Computed values

* SSeSn (space group #10): r²SCAN+D3(BJ) length of lattice vector a 6.118 Å, b lattice parameter 3.744 Å, c-axis lattice parameter 6.471 Å
* CoGa5Y (space group #123): PBE length of lattice vector a 4.229 Å, c-axis lattice parameter 6.841 Å; vs observed: a = 4.213, c = 6.793 Å (HoCoGa5-type tetragonal, single crystal, 296 K, single-crystal X-ray diffraction)
* SnSi2CGe2 (space group P3m1), B substituting for Si (next to 1 C), under -2% of biaxial strain in the (0001) plane (on the ordered crystal's own axes), 25% B: PBEsol length of lattice vector a 3.716 Å, c-axis lattice parameter 9.271 Å, mean nearest-neighbor distance dNN of the dopant site 1.561 Å, change in cell volume per atom -1.352 %
* AgI (space group Fm-3m): LDA length of lattice vector a 5.906 Å
* HgLa (space group #123), point defect Cd_Hg, doped with 25% cadmium and biaxially strained by +3% in the (001) plane: PBEsol length of lattice vector a 3.957 Å, c-axis lattice parameter 3.667 Å, average distance from the dopant site to its 14 nearest neighbors 3.566 Å, change in cell volume per atom 0.296 %
* In2SeS (space group P-6m2): PBE+D3(BJ) length of lattice vector a 3.953 Å, c-axis lattice parameter 16.57 Å
* MoSi3C4 (space group Cm), P substituting for Si (site 5 of 6), 1 in 12: PBE length of lattice vector a 20.84 Å, b lattice parameter 3.143 Å, c-axis lattice parameter 5.509 Å, average distance from the dopant site to its 4 nearest neighbors 1.868 Å, change in cell volume per atom -0.445 %
* MoSi2-type Au2Al (space group I4/mmm): PBEsol length of lattice vector a 3.331 Å, c-axis lattice parameter 8.731 Å, density 14.43 g cm⁻³, mean nearest-neighbour distance 2.724 Å, closest atom–atom distance 2.724 Å
* As2Ga5InSb4 (space group #156), point defect Se_As (next to 4 Ga), 1 of 6 replaced: r²SCAN length of lattice vector a 4.312 Å, c-axis lattice parameter 20.94 Å, average distance from the dopant site to its 4 nearest neighbors 2.667 Å, change in cell volume per atom 0.906 %
* ClK2PPb (space group #65): PBE length of lattice vector a 6.522 Å, b lattice parameter 10.14 Å, mean separation ⟨d⟩ between chlorine and its 6 closest neighbors 3.168 Å
* As2Ni2Sr (space group #69): PBE length of lattice vector a 5.879 Å, b lattice parameter 5.891 Å, c-axis lattice parameter 10.58 Å, density 6.435 g cm⁻³, mean nearest-neighbour distance 2.562 Å, mean separation ⟨d⟩ between nickel and its 4 closest neighbors 2.379 Å
* ε-OTi, point defect Zr_Ti (6-fold site), 1 of 18 replaced: PBE length of lattice vector a 5.044 Å, c-axis lattice parameter 2.900 Å, average distance from the dopant site to its 6 nearest neighbors 2.180 Å, change in cell volume per atom 1.647 %
* CSi (space group #194): PBE length of lattice vector a 2.876 Å, c-axis lattice parameter 4.764 Å, density 3.901 g cm⁻³, mean nearest-neighbour distance 2.044 Å, closest atom–atom distance 2.044 Å; vs observed: CSi (6H, P63mc): density = 3210 kg/m³, or 3.21 g/cm³ (300 K)
* NbO5Ta (space group #6), point defect Mo_Ta, 1 of 4 replaced: PBEsol length of lattice vector a 3.822 Å, b lattice parameter 3.847 Å, c-axis lattice parameter 6.778 Å, average distance from the dopant site to its 6 nearest neighbors 1.941 Å, change in cell volume per atom -0.787 %
* AlCu2InO4 (space group #164), point defect Cd_Cu, 1 of 8 replaced: PBEsol length of lattice vector a 3.072 Å, c-axis lattice parameter 11.70 Å, average distance from the dopant site to its 2 nearest neighbors 2.105 Å, change in cell volume per atom 1.940 %
* Cd2MgS3 (space group P3m1), P substituting for S (next to 1 Cd and 3 Mg), 1 in 12: PBEsol length of lattice vector a 4.084 Å, c-axis lattice parameter 10.05 Å, average distance from the dopant site to its 4 nearest neighbors 2.517 Å, change in cell volume per atom 0.696 %
* TaNb3C4 (space group C2/m): PBEsol length of lattice vector a 10.43 Å, b lattice parameter 3.145 Å, c-axis lattice parameter 5.447 Å, β (conventional cell) 100.0 °
* GeSi3 (space group #115), point defect As_Si (next to 4 Si), 1 of 24 replaced: r²SCAN length of lattice vector a 3.888 Å, c-axis lattice parameter 5.475 Å, average distance from the dopant site to its 4 nearest neighbors 2.431 Å, change in cell volume per atom 0.043 %
* D019 InTi3 (space group #194): PBEsol length of lattice vector a 5.829 Å, c-axis lattice parameter 4.728 Å, density 6.168 g cm⁻³, mean nearest-neighbour distance 2.892 Å, closest atom–atom distance 2.885 Å; vs observed: a = 5.89 Å (D0_19 (Ni3Sn type), 298 K, X-ray diffraction)
* MoSi6W2 (space group #21): PBEsol length of lattice vector a 4.576 Å, b lattice parameter 7.933 Å, c-axis lattice parameter 6.593 Å
* Fe2PBr (space group P4mm): PBE+D3(BJ) length of lattice vector a 3.497 Å, c-axis lattice parameter 5.740 Å, density 5.267 g cm⁻³, mean nearest-neighbour distance 2.346 Å, average spacing between neighboring layers 5.740 Å
* HfPtSe3Te (space group P3m1), Ti substituting for Hf, 1 in 4: PBE+D3(BJ) length of lattice vector a 3.777 Å, c-axis lattice parameter 11.25 Å, average distance from the dopant site to its 6 nearest neighbors 2.619 Å, change in cell volume per atom -2.106 %
* wurtzite SZn (space group #186): PBEsol length of lattice vector a 3.781 Å, c-axis lattice parameter 6.206 Å, density 4.212 g cm⁻³, mean nearest-neighbour distance 2.318 Å, closest atom–atom distance 2.318 Å; vs observed: a = 3.822, c = 6.26 Å (wurtzite, 300 K), density = 4.09 g/cm³ (wurtzite 2H, X-ray density)
* CoFeTi2 (space group #123), point defect Mn_Co, x_Mn = 25%: PBE length of lattice vector a 4.196 Å, c-axis lattice parameter 2.963 Å, average distance from the dopant site to its 8 nearest neighbors 2.551 Å, change in cell volume per atom -0.448 %
* ZrTiSe2Te2 (space group Pm), As substituting for Se (next to 2 Ti and 1 Zr), 1 in 8: PBE+D3(BJ) length of lattice vector a 6.209 Å, b lattice parameter 3.685 Å, c-axis lattice parameter 6.379 Å, average distance from the dopant site to its 3 nearest neighbors 2.556 Å, change in cell volume per atom -0.839 %
* CuLaOSe (space group #129): PBE length of lattice vector a 4.075 Å, c-axis lattice parameter 8.855 Å; vs observed: a = 4.067, c = 8.797 Å (powder, X-ray diffraction)
* BaSr3F8 (space group Pm-3m): PBEsol length of lattice vector a 5.861 Å
* KLiTe (space group #129), ε_biaxial = -1%, strain plane (001): PBE length of lattice vector a 4.795 Å, c-axis lattice parameter 7.834 Å; vs observed: unstrained KLiTe (P4/nmm): a = 4.839 Å (Guinier X-ray powder diffraction)
* Ba2O9SrTi3 (space group #38): PBEsol length of lattice vector a 3.939 Å, b lattice parameter 16.86 Å, c-axis lattice parameter 5.645 Å
* Cd2SeTe (space group #115): PBEsol length of lattice vector a 4.461 Å, c-axis lattice parameter 6.273 Å
* Al2As5Ga3 (space group #160): PBEsol length of lattice vector a 4.007 Å, c-axis lattice parameter 49.05 Å
* AlAs2In3P2 (space group #160), point defect Ge_As (next to 3 Al and 1 In), x_Ge = 12.5%: PBE length of lattice vector a 4.207 Å, c-axis lattice parameter 41.46 Å, average distance from the dopant site to its 4 nearest neighbors 2.545 Å, change in cell volume per atom 0.178 %